Calculated properties

Q: What does DFT-r2SCAN give for SnPbRb₂F₆ in #123 (constrained to the Cs₂PbSnF₆ lattice)?
A: The average nearest-neighbor distance is 2.564 angstrom and the average of the 12 shortest interatomic distances from the Rb site is 3.383 angstrom.

Task: estimate the DFT-PBE result for Sn4Ge9Si3 in Cm (-3% biaxial strain in the (100) plane).
Answer: ΔE vs. the undeformed cell 20.45 meV atom⁻¹ and mean in-plane stress (negative in compression) -4.370 GPa

Q: What does DFT (LDA) give for a two-dimensional structure of SnHfS₄?
A: The VBM depth below vacuum is 6.75 eV.

Q: What does DFT-PBE give for B1 LaAs (under biaxial strain of +1.5% in the (001) plane)?
A: The average volume per atom is 30.5 Å³ per atom.
Measurements on unstrained LaAs (Fm-3m) find a volume of 28.72 Å³/atom (diffraction).

Q: What does PET-MAD-S 1.6 (machine-learned potential) give for Ag₂KCs₃Sb₂ in #6 (under biaxial strain of +3% in the (001) plane)?
A: The average volume per atom is 40.3 Å³ per atom.

Task: estimate the DFT-PBEsol result for a two-dimensional structure of HfVTiS₆.
Answer: magnetic moment per atom 0.10 μ_B/atom

Q: What does RPBE give for a two-dimensional structure of W₃NbSe₈ (constrained to the NbW₃S₈ lattice)?
A: The calculated band gap E_g is 0.00 eV.

Q: What does DFT-PBE give for GaMgLa in #187?
A: The average volume per atom is 26.0 Å³ per atom.
As measured, GaMgLa (P-62m) has a volume of 25.56 Å³/atom (diffraction).

Q: What does AM05 give for CdZnHg₃SeTe₄ in #8 (under biaxial strain of +0.8% in the (010) plane)?
A: The ΔE vs. the undeformed cell is 0.948 meV atom⁻¹ and the mean in-plane stress (negative in compression) is 0.574 GPa.

Task: estimate the r²SCAN+rVV10+SOC result for ZrC in #194 (under 10 GPa pressure).
Answer: average volume per atom 12.5 Å³ per atom
When ZrC (Fm-3m) at ambient pressure is measured, the volume is 12.98 Å³/atom (298 K, diffraction).

Q: What does DFT-PBE give for a two-dimensional structure of YLaGeI₂ (biaxial strain ε_∥ = +0.75%) (remark: doubtful)?
A: The VBM depth below vacuum is 4.87 eV.

Q: What does DFT-PBEsol give for CdMg3S4 in Amm2?
A: The theoretical density is 2.698 g/cm³, the average nearest-neighbor distance is 2.443 angstrom, the a-axis length is 4.092 angstrom, the unit-cell parameter b is 9.662 angstrom, the unit-cell edge length c is 9.763 angstrom and the average of the 4 shortest interatomic distances from the Mg site is 2.450 angstrom.